DFT results

Pd₂In₃ (P6₃/mmc) was studied in DFT (PBEsol), where its ΔEf equals -0.36 eV per atom. Experiment gives Pd2In3 (P-3m1) a formation enthalpy of -276.2 kJ/mol (powder, 320 K, liquid-tin solution calorimetry).

Within mTASK, Li2Lu2Pd2SiGe (R3m) is found to have a computed lowest direct band-gap energy E_dir of 1.110 eV.